GGA-PBEsol gives MoP<sub>2</sub> (molybdenum diphosphide) (#187) a PBEsol orientation-averaged coefficient of linear thermal expansion α at 300 K in the full quasiharmonic approximation of 4.5 ×10⁻⁶ K⁻¹ and a magnitude ratio of negative to positive mode contributions to the CTE at 300 K (PBEsol) of 0.0 %.
GGA-PBEsol predicts that intermetallic HfAuAl (#216) has a PBEsol orientation-averaged coefficient of linear thermal expansion α at 300 K in the full quasiharmonic approximation of 7.6 ×10⁻⁶ K⁻¹ and a fraction of the positive expansion contribution compensated by NTE modes (mode Grüneisen parameter γ<sub>i</sub> < 0) at 300 K, calculated with PBEsol of 0.0 %.
GGA-PBEsol gives the thorium molybdenum carbide Th<sub>2</sub>Mo<sub>2</sub>C<sub>3</sub> (#12) a PBEsol orientation-averaged coefficient of linear thermal expansion α at 300 K in the full quasiharmonic approximation of 4.7 ×10⁻⁶ K⁻¹ and a magnitude ratio of negative to positive mode contributions to the CTE at 300 K (PBEsol) of 0.0 %.
In the lab, CuS (hexagonal covellite, P63/mmc) shows a linear thermal expansion coefficient of 15 10⁻⁶/K (along c, 300 to 700 K, powder X-ray diffraction). GGA-PBEsol predicts that CuS (copper(II) sulphide) (#216) has a PBEsol orientation-averaged coefficient of linear thermal expansion α at 300 K in the full quasiharmonic approximation of 5.6 ×10⁻⁶ K⁻¹ and a magnitude ratio of negative to positive mode contributions to the CTE at 300 K (PBEsol) of 42 %.
GGA-PBEsol predicts that the thulium rhodium phosphide TmRh2P2 (P-3m1) has a PBEsol orientation-averaged coefficient of linear thermal expansion α at 300 K in the full quasiharmonic approximation of 8.2 ×10⁻⁶ K⁻¹ and a magnitude of the average linear CTE at 300 K from PBEsol of 7.9 ×10⁻⁶ K⁻¹.
PBEsol, fully quasi-harmonic predicts that LaRhGeSi (#63) has a PBEsol orientation-averaged coefficient of linear thermal expansion α at 300 K in the full quasiharmonic approximation of 9.3 ×10⁻⁶ K⁻¹.
GGA-PBEsol gives the strontium lanthanum antimonide Sr<sub>2</sub>La<sub>2</sub>Sb<sub>3</sub> (#43) a PBEsol orientation-averaged coefficient of linear thermal expansion α at 300 K in the full quasiharmonic approximation of 14.9 ×10⁻⁶ K⁻¹ and a magnitude ratio of negative to positive mode contributions to the CTE at 300 K (PBEsol) of 0.0 %.
GGA-PBEsol predicts that Nowotny–Juza LiCdP has a PBEsol orientation-averaged coefficient of linear thermal expansion α at 300 K in the full quasiharmonic approximation of 16.8 ×10⁻⁶ K⁻¹ and a fraction of the positive expansion contribution compensated by NTE modes (mode Grüneisen parameter γ<sub>i</sub> < 0) at 300 K, calculated with PBEsol of 0.0 %.
GGA-PBEsol gives Hf<sub>3</sub>SiN (#63) a PBEsol orientation-averaged coefficient of linear thermal expansion α at 300 K in the full quasiharmonic approximation of 6.7 ×10⁻⁶ K⁻¹ and a magnitude of the average linear CTE at 300 K from PBEsol of 6.5 ×10⁻⁶ K⁻¹.
PBEsol, fully quasi-harmonic gives the zinc zirconium nitride ZnZrN<sub>2</sub> (#194) a PBEsol orientation-averaged coefficient of linear thermal expansion α at 300 K in the full quasiharmonic approximation of 4.1 ×10⁻⁶ K⁻¹.
GGA-PBEsol predicts that intermetallic CdIn (#123) has a PBEsol orientation-averaged coefficient of linear thermal expansion α at 300 K in the full quasiharmonic approximation of 53.1 ×10⁻⁶ K⁻¹ and a magnitude ratio of negative to positive mode contributions to the CTE at 300 K (PBEsol) of 0.0 %.
GGA-PBEsol gives TmTl6 (Fm-3m) a PBEsol orientation-averaged coefficient of linear thermal expansion α at 300 K in the full quasiharmonic approximation of 23.2 ×10⁻⁶ K⁻¹, a magnitude ratio of negative to positive mode contributions to the CTE at 300 K (PBEsol) of 5 % and an isentropic temperature-pressure coefficient (PBEsol, 300 K) of 12.1 K/GPa.
PBEsol, fully quasi-harmonic predicts that Ti<sub>2</sub>CP (#194) has a PBEsol orientation-averaged coefficient of linear thermal expansion α at 300 K in the full quasiharmonic approximation of 7.0 ×10⁻⁶ K⁻¹.
GGA-PBEsol gives the lithium strontium phosphide Li<sub>4</sub>SrP<sub>2</sub> (#166) a PBEsol orientation-averaged coefficient of linear thermal expansion α at 300 K in the full quasiharmonic approximation of 21.0 ×10⁻⁶ K⁻¹, a magnitude ratio of negative to positive mode contributions to the CTE at 300 K (PBEsol) of 0.0 % and a squared average CLTE at 300 K multiplied by the bulk modulus at 0 K (DFT-PBEsol) of 16.1 J/(m³ K²).
PBEsol, fully quasi-harmonic predicts that Sm<sub>2</sub>SbN (#129) has a PBEsol orientation-averaged coefficient of linear thermal expansion α at 300 K in the full quasiharmonic approximation of 9.8 ×10⁻⁶ K⁻¹.
GGA-PBEsol predicts that the zirconium boride Zr<sub>3</sub>B<sub>4</sub> (#71) has a PBEsol orientation-averaged coefficient of linear thermal expansion α at 300 K in the full quasiharmonic approximation of 5.8 ×10⁻⁶ K⁻¹ and a magnitude ratio of negative to positive mode contributions to the CTE at 300 K (PBEsol) of 0.0 %.
GGA-PBEsol gives CsCl-type LiPb a PBEsol orientation-averaged coefficient of linear thermal expansion α at 300 K in the full quasiharmonic approximation of 34.0 ×10⁻⁶ K⁻¹, a magnitude ratio of negative to positive mode contributions to the CTE at 300 K (PBEsol) of 0.0 % and a squared average CLTE at 300 K multiplied by the bulk modulus at 0 K (DFT-PBEsol) of 28.5 J/(m³ K²).
GGA-PBEsol predicts that intermetallic ErGa<sub>3</sub> (#221) has a PBEsol orientation-averaged coefficient of linear thermal expansion α at 300 K in the full quasiharmonic approximation of 19.6 ×10⁻⁶ K⁻¹, a magnitude ratio of negative to positive mode contributions to the CTE at 300 K (PBEsol) of 0.0 % and a PBEsol-calculated average linear TEC mismatch with a 21 × 10⁻⁶ K⁻¹ target at T = 300 K of 3.2 ×10⁻⁶ K⁻¹.
Measurements on LuPO4 (I41/amd) find a linear thermal expansion coefficient of 6.44 10⁻⁶/K (zircon, 298 to 1273 K, average over axes, high-temperature XRD). PBEsol, fully quasi-harmonic predicts that zircon-type lutetium(III) phosphate has a PBEsol orientation-averaged coefficient of linear thermal expansion α at 300 K in the full quasiharmonic approximation of 4.4 ×10⁻⁶ K⁻¹.
Experimentally, YPO4 (I41/amd) has a linear thermal expansion coefficient of 6.2 10⁻⁶/K (zircon, 293 to 1273 K, dilatometer). GGA-PBEsol predicts that tetragonal yttrium(III) phosphate has a PBEsol orientation-averaged coefficient of linear thermal expansion α at 300 K in the full quasiharmonic approximation of 4.5 ×10⁻⁶ K⁻¹ and a fraction of the positive expansion contribution compensated by NTE modes (mode Grüneisen parameter γ<sub>i</sub> < 0) at 300 K, calculated with PBEsol of 13 %.
GGA-PBEsol predicts that Lu2NiBeB8 (Amm2) has a PBEsol orientation-averaged coefficient of linear thermal expansion α at 300 K in the full quasiharmonic approximation of 7.9 ×10⁻⁶ K⁻¹ and a magnitude ratio of negative to positive mode contributions to the CTE at 300 K (PBEsol) of 0.0 %.
PBEsol, fully quasi-harmonic predicts that EuNbN2 (R-3m) has a PBEsol orientation-averaged coefficient of linear thermal expansion α at 300 K in the full quasiharmonic approximation of 8.9 ×10⁻⁶ K⁻¹.
GGA-PBEsol gives the lanthanum nickel germanide LaNiGe (#198) a PBEsol orientation-averaged coefficient of linear thermal expansion α at 300 K in the full quasiharmonic approximation of 9.4 ×10⁻⁶ K⁻¹ and a magnitude ratio of negative to positive mode contributions to the CTE at 300 K (PBEsol) of 0.0 %.
GGA-PBEsol predicts that intermetallic Y<sub>3</sub>Os (#62) has a PBEsol orientation-averaged coefficient of linear thermal expansion α at 300 K in the full quasiharmonic approximation of 8.9 ×10⁻⁶ K⁻¹ and a magnitude ratio of negative to positive mode contributions to the CTE at 300 K (PBEsol) of 0.0 %.